{"formula": "cubic Li4HF3", "sg": "Pm-3m", "case": "+1.5% [111] uniaxial strain, lateral dimensions fixed", "xc": "LDA", "calculated bandgap [eV]": 6.81}
{"formula": "nickel(II) orthosilicate spinel", "xc": "revM06", "largest on-site spin moment [Bohr magnetons]": 1.754, "measured": "Ni2SiO4 (Pnma): ordered moment 2.08 μB (for Ni, 2 K, neutron powder diffraction)"}
{"formula": "orthorhombic barium strontium calcium sulfide BaSr2CaS4", "sg": "Cmmm", "xc": "HSE06", "calculated Eg (direct) [eV]": 3.276, "reciprocal of the direction-averaged inverse hole effective mass [m_0]": 0.537}
{"formula": "rhombohedral cesium vanadium chloride CsVCl6", "sg": "R-3m", "xc": "r2SCAN", "calculated Eg (direct) [eV]": 1.010}